Calculations on Bi-I (-1% biaxial strain parallel to (0001)) with PBEsol (remark: without LO-TO splitting) yield a top zone-centre optical mode of 99 cm-1. Experimentally, unstrained Bi (rhombohedral, R-3m) has a highest zone-centre phonon of 90 cm⁻¹ (single crystal, 300 K, Raman scattering).
With MACE-MPA-0 (machine-learned potential), we obtain for orthorhombic Mn-Fe-Co-Ni compound MnFe₂Co₃Ni₆ (#25) (remark: without LO-TO splitting) a top zone-centre optical mode of 259 cm-1.
Calculations on rocksalt CdS (#225) (+4.5% biaxial strain parallel to (001)) with WC (remark: without LO-TO splitting) yield a top zone-centre optical mode of 215 cm-1. In experiments on CdS (F-43m), the highest zone-centre phonon is 246 cm⁻¹ (film, 4.1 nm, 100 K, in situ resonant Raman).
With PBE, we obtain for tetragonal hafnium tungsten oxide (HfWO₅) (#107) (remark: without LO-TO splitting) a top zone-centre optical mode of 1002 cm-1.